[r²SCAN] SrAgPt2Sn (I-4m2, #119): c-axis resistivity scaling figure of merit (ρ_0λ) = 14.96 10⁻¹⁶ Ω m²
[GGA-PBEsol] chalcopyrite AgGaS2 (I-42d, #122) (remark: without LO-TO splitting): maximum zone-center phonon frequency (no LO-TO splitting) = 361 cm⁻¹ [measured: highest zone-centre phonon = 368 cm⁻¹ (a transverse E mode)]
[r²SCAN] Sc2AlP (Cmcm): electronic density of states near the Fermi level (within about 0.2 eV) = 0.365 states/eV per atom
[GGA-PBEsol] La3TaO7 (C2221, #20): min. optical phonon freq. at Γ (imag. as negative) = 23.51 cm⁻¹
[AK13] ScCu3In2O6 (P-3m1, #164) (remark: doubtful): directionally averaged hole effective mass (harmonic mean) = 4.934 m_0
[r²SCAN] YPd2Al (P63/mmc, #194), pressure: 6 GPa: electronic density of states near the Fermi level (within about 0.2 eV) = 0.529 states/eV per atom
[r²SCAN] PtGe2 (Pnnm, #58), uniaxial strain ε = +1.2% along [001] (remark: without LO-TO splitting): maximum zone-center phonon frequency (no LO-TO splitting) = 250 cm⁻¹
[r²SCAN] MgZn3S2Te2 (C2, #5): effective mass of electrons = 0.17 m_0